DFT results

V2MoSn in Ama2, biaxial ε∥ = -0.75%, (010) plane
functional: r2SCAN meta-GGA
volume: 15.4 Å³ per atom

Zr4TaC4 in I4/m
functional: DFT (PBEsol)
volume: 13.7 Å³ per atom

cubic V4GaS8, biaxial ε∥ = -1.5%, (001) plane
functional: r2SCAN meta-GGA
volume: 16.9 Å³ per atom
experiment: unstrained V4GaS8 (F-43m): volume 17.34 Å³/atom (diffraction)

ZrTi7N4 in Amm2, +1.6% uniaxial strain along [100]
functional: DFT (PBEsol)
volume: 12.6 Å³ per atom

Cd2Hg3S2Te3 in Imm2, external pressure of 6 GPa
functional: GAM
volume: 25.4 Å³ per atom

Ba3S in Cmme
functional: r2SCAN meta-GGA
volume: 45.4 Å³ per atom

C4H5N3O2 in P1, [010] axis strained uniaxially by +2%
functional: rVV10
volume: 9.4 Å³ per atom
experiment: unstrained C4H5N3O2 (P1): volume 9.69 Å³/atom (105 K, diffraction)

Pd4Ag5 in Immm, biaxial ε∥ = -3%, (100) plane
functional: r2SCAN meta-GGA
volume: 15.7 Å³ per atom

CrCu2ZnN in P4/mmm, biaxial ε∥ = -4.5%, (001) plane
functional: MACE-MPA-0 (machine-learned potential)
volume: 11.1 Å³ per atom

alpha-Mg2C3, external pressure of 3 GPa
functional: DFT (PBEsol)
volume: 12.1 Å³ per atom

Ti3Mo5 in P4/mmm, -2.4% biaxial strain in the (110) plane
functional: r²SCAN+SOC
volume: 15.4 Å³ per atom

La2P in I4/mmm, biaxial ε∥ = -1.5%, (001) plane
functional: r2SCAN meta-GGA
volume: 26.8 Å³ per atom

CeIrAl4Ga2 in P4/mmm, at 3 GPa
functional: r2SCAN meta-GGA
volume: 17.8 Å³ per atom

CaTiN2 in P3m1
functional: PET-OMat-S (machine-learned potential)
volume: 12.9 Å³ per atom
experiment: CaTiN2 (Pmmn): volume 13.41 Å³/atom (293 K, diffraction)

VCo5Ga6 in Immm, biaxial ε∥ = +1%, (010) plane
functional: DFT (PBEsol)
volume: 12.0 Å³ per atom

Rb2FeO4 in Cmcm
functional: DFT (PBEsol)
volume: 19.5 Å³ per atom